InGa2N2As [P3m1, no. 156], ε_biax = +2.4% in the (10-10) plane / SevenNet-l3i5 (machine-learned potential) / mean atomic volume 17.1 Å³ per atom
CdSiN2 [I-42d, no. 122], at 8 gigapascals / SCAN+rVV10 / mean atomic volume 11.3 Å³ per atom
MoB4 [P63/mmc] / SevenNet-l3i5 (machine-learned potential) / mean atomic volume 8.3 Å³ per atom
PtNiRu2 [P4/mmm] / HSEsol / mean atomic volume 12.8 Å³ per atom
LuZnPO [R-3m, no. 166] / r2SCAN+D3(BJ)-ATM / mean atomic volume 15.6 Å³ per atom
barium strontium tin sulfide (BaSrSn2S4) [P2/m, no. 10] / WC / mean atomic volume 27.1 Å³ per atom
TiSSe [Pmn21, no. 31] / vdW-DF3-opt2 / mean atomic volume 20.6 Å³ per atom
AuSn intermetallic [P21/m, no. 11] / DFT (LDA) / mean atomic volume 21.1 Å³ per atom [expt.: AuSn (P63/mmc): volume 22.35 Å³/atom (diffraction)]
Ca3Sn intermetallic [Pm-3m, no. 221] / DFT-HSE06 / mean atomic volume 31.7 Å³ per atom
NaGaSiO4 [I-4, no. 82] / DFT-r2SCAN / mean atomic volume 13.5 Å³ per atom
lanthanum copper sulfide (LaCuS2) [P3m1, no. 156], at 2 gigapascals / DFT-PBEsol / mean atomic volume 21.2 Å³ per atom [expt.: LaCuS2 (P21/c) at ambient pressure: volume 20.86 Å³/atom (diffraction)]
MnP-type PdSi, ε_biax = -2.4% in the (100) plane / r2SCAN-L / mean atomic volume 14.7 Å³ per atom [expt.: unstrained PdSi (Pnma): volume 14.51 Å³/atom (diffraction)]
MoPd4 [R-3m], -1.5% biaxial strain in the (0001) plane / DFT-HSE06 / mean atomic volume 14.6 Å³ per atom
GeSi5N8 [F-43m, no. 216] / r2SCAN+D3(BJ)-ATM / mean atomic volume 8.4 Å³ per atom
Sr2HfO3F2 [P4/nmm] / DFT-r2SCAN / mean atomic volume 15.4 Å³ per atom
CdZnGe2P4 [I-4, no. 82] / PET-OMat-S (machine-learned potential) / mean atomic volume 21.8 Å³ per atom
Mg6NPAs2 [Fm-3m, no. 225] / DFT-HSE06 / mean atomic volume 17.9 Å³ per atom
zinc cadmium telluride (Zn5CdTe6) [P31m, no. 157] / DFT-PBEsol / mean atomic volume 28.9 Å³ per atom
lanthanum bismuth aluminum oxide (LaBiAl2O6) [R3, no. 146] / DFT-HSE06 / mean atomic volume 10.9 Å³ per atom
magnesium aluminum selenide (Mg3Al2Se6) [R3, no. 146] / DFT-HSE06 / mean atomic volume 26.6 Å³ per atom
IrPt intermetallic [Pmma, no. 51] / DFT (LDA) / mean atomic volume 14.5 Å³ per atom
lithium strontium bismuth oxide (LiSr2BiO) [P4/mmm, no. 123] / DFT-HSE06 / mean atomic volume 24.0 Å³ per atom
hafnium platinum selenide (Hf2PtSe6) [P-3m1, no. 164] / HSE06+D3(BJ) / mean atomic volume 22.4 Å³ per atom
Ca4Zn3HgAs4 [P1] / PET-MAD-S 1.6+D3(BJ) (machine-learned potential) / mean atomic volume 22.9 Å³ per atom